Computed values

MACE-MPA-0 (machine-learned potential) predicts that Pt6Ge2Si in P-6 has an average volume per atom of 15.5 Å^3/atom.
DFT-LDA predicts that t-HfO₂ has an average volume per atom of 10.5 Å^3/atom. In the lab, HfO2 (P21/c) shows a volume of 11.53 Å³/atom (diffraction).
PBE+U gives K₃Cu₂NiF₉ in P4/mmm an average volume per atom of 13.6 Å^3/atom.
SevenNet-l3i5 (machine-learned potential) predicts that RhCu₂Al₂ in R3m has an average volume per atom of 13.8 Å^3/atom.